DFT results

orthorhombic ZnSiN2 (space group Pna21), (010) surface, 6.2 Å film | DFT-LDA | EA: 3.6 eV
HfZrO4 (space group Pmmn), (010) surface, 7.1 Å film | r²SCAN | EA: 2.1 eV
Cd2SeTe (space group P3m1), (11-20) surface, 13.3 Å film | GGA-PBEsol | EA: 4.3 eV
Ta2O5 (space group Pmmn), (010) surface, 19.5 Å film | r²SCAN | EA: 4.4 eV [expt.: Ta2O5 (phase not stated): electron affinity 3.2 eV]
ordered MoTe₀.₇₅S₀.₂₅Se, 2D sheet | r²SCAN (remark: doubtful) | EA: 3.8 eV
TiSn4S10, sheet | HSE | EA: 5.5 eV
antimony(III) selenide (Sb₂Se₃), 2D sheet | DFT-LDA | EA: 4.4 eV
wurtzite indium(III) antimonide(112̄0) slab (space group P6₃mc), thickness t = 9.4 Å | GGA-PBE | EA: 3.8 eV [expt.: InSb (cubic, F-43m): electron affinity 4.59 eV]
β-Ga2O3 (space group C2/m), (100) surface, 17.7 Å film | RPBE+D3 | EA: 4.2 eV [expt.: electron affinity 4 eV (single crystal, (100) face, photoemission spectroscopy)]
silicon (Si), (0 0 1) face, 6.8 Å film with H-terminated surfaces | HSE | EA: 3.4 eV
ordered W₀.₅Mo₀.₅Se₁.₅Te₀.₅, 2D sheet | r²SCAN+rVV10 (remark: doubtful) | EA: 4.0 eV
WSSe (space group R3m), 2D sheet, 1-layer-thick film | PBE+D3(BJ) (remark: doubtful) | EA: 3.2 eV
mohite (dicopper tin trisulfide), (0 1 0) face, thickness t = 11.4 Å | GGA-PBE | EA: 4.7 eV
Ga4AlPAs4 (space group I-4m2), (100) surface, 8.0 Å film | GGA-PBEsol | EA: 4.2 eV
ZrSnS₄ (space group P2/m), 2D sheet, 4-layer-thick film | r²SCAN | EA: 6.4 eV
ordered Sn₀.₂₅Si₀.₇₅C(112̄0) slab (space group P3m1), thickness t = 8.0 Å | GGA-PBE | EA: 4.4 eV
ordered BiSbSe₁.₅Te₁.₅(0 1 0) slab (space group Cm), thickness t = 8.4 Å | GGA-PBEsol | EA: 3.9 eV
ordered Ga₀.₅Al₀.₅As₀.₅Sb₀.₅(112̄0) slab (space group R3m), thickness t = 6.2 Å | DFT-LDA | EA: 5.0 eV
beta-YDS(1 1 0) slab (space group C2/m), thickness t = 5.4 Å | DFT-LDA | EA: 3.0 eV
ordered Ga₀.₇₅Al₀.₂₅As(0 1 0) slab (space group Cm), thickness t = 5.9 Å | PBE0@PBE | EA: 4.0 eV
MgZr2O5 (space group Cmcm), (001) surface, 15.6 Å film | GGA-PBEsol | EA: 1.6 eV
ordered Cd₀.₅Zn₀.₅S(112̄0) slab (space group P3m1), thickness t = 8.0 Å | AM05 | EA: 3.8 eV
alpha-tin(II) sulfide, 2D sheet, 2-layer-thick film | DFT-LDA | EA: 3.7 eV [expt.: SnS (Pnma): electron affinity 3.65 eV (single crystal, 300 K, XPS and IPES)]
lithium aluminum disulfide (LiAlS₂) (space group P3m1), (112̄0) face, thickness t = 9.4 Å | GGA-PBEsol | EA: 3.7 eV